[r²SCAN] BiNb₇ (Im3̄m, cubic): shear modulus = 59 GPa, Young's modulus = 158 GPa
[Boltzmann equation in PET-MAD, on a structure that the potential relaxed and DFT didn't] BiLu₃Mo₂O₁₂ (P2₁/c, monoclinic), temperature: 300: mean lattice thermal conductivity at 300 K by the Boltzmann equation in a learned potential = 1.24 W/(m K), lattice thermal conductivity in its best direction at 300 K by the Boltzmann equation in a learned potential = 1.41 W/(m K), lattice thermal conductivity in its worst direction at 300 K by the Boltzmann equation in a learned potential = 1.07 W/(m K), ratio of the best direction's lattice thermal conductivity to the worst's at 300 K by the Boltzmann equation in a learned potential = 1.32, mean lattice thermal conductivity with one isotope of each element at 300 K by the Boltzmann equation in a learned potential = 1.24 W/(m K), mean width of the phonons, as a share of their frequency, at 300 K by the Boltzmann equation in a learned potential = 4.26 %
[r²SCAN] PbPdTi (F4̄3m, cubic): formation energy = -0.38 eV per atom
[r²SCAN] MnN₂Ti (P2/c, monoclinic): density = 5.42 g/cm³, energy above competing phases = 71 meV/atom, cohesive energy = 5.57 eV/atom, states at Fermi level = 0.06 per eV per atom
[r²SCAN] Ag2Se (I4132): volume = 20.9 Å³ per atom; vs experiment: Ag2Se (P212121): volume 19.86 Å³/atom (290 K, diffraction)
[r²SCAN] IrLa₆O₁₂ (R3̄, rhombohedral) (remark: without scattering by spins): lattice thermal conductivity along a at 300 K by the Boltzmann equation in r2SCAN = 3.71 W/(m K), lattice thermal conductivity along b at 300 K by the Boltzmann equation in r2SCAN = 3.71 W/(m K), lattice thermal conductivity along c at 300 K by the Boltzmann equation in r2SCAN = 4.68 W/(m K), mean lattice thermal conductivity with one isotope of each element at 300 K by the Boltzmann equation in r2SCAN = 4.03 W/(m K), lattice thermal conductivity in its best direction at 300 K by the Boltzmann equation in r2SCAN = 4.68 W/(m K)
[r²SCAN] Mo(321) slab: surface energy = 3.22 J/m²; vs experiment: Mo (bcc, Im-3m): mean surface energy 2.2 J/m²
[r²SCAN+DMFT at 600 K with no U on the anions and a fixed double counting, paramagnetic, from the conductivity under 0.5 eV] GeMn₄N₈Zn₃ (R3m, rhombohedral), double counting: fixed, bands: r2scan, kelvin: 600, wavelength: 5000: plasma energy of the conductivity under 0.5 eV by DMFT = 2.91 eV
[r²SCAN] ordered Ga₁.₅Al₀.₅O₃ (R3, rhombohedral): formation energy = -2.37 eV per atom
[Boltzmann equation in r²SCAN] BiS₆Ta₃ (P6₃22, hexagonal), temperature: 300 (remark: without scattering by electrons): mean lattice thermal conductivity at 300 K by the Boltzmann equation in r2SCAN = 8.00 W/(m K), lattice thermal conductivity in r2SCAN at 300 K in the worst direction = 2.45 W/(m K), ratio of the lattice thermal conductivity in r2SCAN at 300 K in the best direction to that in the worst = 4.4
[a learned potential, harmonic, on a structure that the potential relaxed and DFT didn't] MgSnAsP (I212121): lowest optical phonon at Γ (negative if imaginary) by a learned potential = 77 cm⁻¹, highest phonon at Γ without the LO shift by a learned potential = 351 cm⁻¹, lowest phonon among the waves that double the cell (negative if imaginary) by a learned potential = 51 cm⁻¹, most imaginary phonon (negative, or 0 if there is none) by a learned potential = 0 cm⁻¹, top of the phonon spectrum by a learned potential = 382 cm⁻¹, mean phonon frequency by a learned potential = 208 cm⁻¹
[PBEsol] NSc₃Zn(210) slab (Pm3̄m, cubic): work function = 3.00 eV
[r²SCAN+rVV10] InLuN₂(101̄4) slab (R3̄m, rhombohedral): ionization energy = 4.03 eV
[r²SCAN] AgCl (P63/mmc), (11-24) surface: surface energy = 0.16 J/m²
[PBEsol] Ti5PS4 (P-6m2): magnetic moment = 0.00 μB per atom
[r²SCAN] Si2Se3 (C2): volume = 27.8 Å³ per atom
[PBEsol] TiTc2Sb (Fm-3m): formation energy = -0.36 eV per atom
[HSE06] F₃Na (P3̄c1, trigonal): calculated band gap = 4.07 eV
[r²SCAN] Co3Ni12Ga (Im-3m): bulk modulus = 213 GPa
[r²SCAN] MnRuSn (Pnma, orthorhombic): formation energy = -0.12 eV per atom
[r²SCAN+rVV10] BiSb₃Zn₂ (P4₁, tetragonal): calculated band gap = 0.89 eV
[HSE06 with spin-orbit coupling] In₃Li₃PdPt₃SnTi₄ (R3m, rhombohedral): excess of the least direct gap over the band gap by HSE06 with spin-orbit coupling = 0.24 eV, narrowing of HSE06's band gap by spin-orbit coupling = 0.07 eV
[r²SCAN+D4] Al₄O₁₁V₂ (P321, trigonal): density = 3.47 g/cm³, energy above competing phases = 99 meV/atom
[r²SCAN] AlAs₂GaSi₂ (P3m1, trigonal): bulk modulus = 80 GPa